First-principles data

TaSnSe2 in P63/mmc, (11-20) surface, 8.5 Å film
functional: v2-sregTM
work function: 4.32 eV

FeHfBa2O6 in Fm-3m, neutral point defect Vac_Ba, 30-atom cell, from the pure elements
functional: r²SCAN
formation energy: 8.62 eV

Ga2Ta3N in P4_132
functional: GGA-PBEsol
bulk modulus: 228 GPa

VTiSi4 in C2/m
functional: r2SCAN+rVV10
formation energy: -0.43 eV per atom

ZnTa2Br6 in C2/m
functional: r2SCAN+D3(BJ)
computed band gap: 0.00 eV

Al7Cu5Zr in C2
functional: OFR2
density of states within about 0.4 eV of the Fermi level: 0.260 states/eV per atom

Zn14AgHf in Amm2, neutral point defect Ag_Zn (next to 11 Zn), 32-atom cell, from the pure elements
functional: HSE
remark: doubtful: it includes the strain energy of another functional's geometry
formation energy: -0.05 eV

Ca3MgO4 in Pmmm, neutral Mg vacancy, 32-atom cell
functional: MS-B86bl
remark: doubtful: the moment doesn't fit the electron count, so bands are partly filled on this k-mesh
net spin moment of the cell: 1.881 μB
largest spin moment on one atom: 0.268 μB

PtPd9Ag2 in P4/mmm, neutral Ag-on-Pd antisite (site 4 of 4), 24-atom cell, from the pure elements
functional: r²SCAN
formation energy: -0.07 eV

CuK2O2, thin film exposing the (110) face, about 11 Å thick (on the ordered crystal's own axes)
functional: SCAN+rVV10
largest spin moment on one atom: 0.399 μB

CoNi2Al2 in I4/mmm
functional: GGA-PBEsol
bulk modulus: 191 GPa

BaS3 (barium trisulfide) in P2_12_12
functional: r²SCAN
computed widest gap near the Fermi level: 1.335 eV
computed gap between filled and empty levels: 1.335 eV
lab value: BaS3 (P-421m): band gap = 2.51 eV (nanostructure, diffuse reflectance)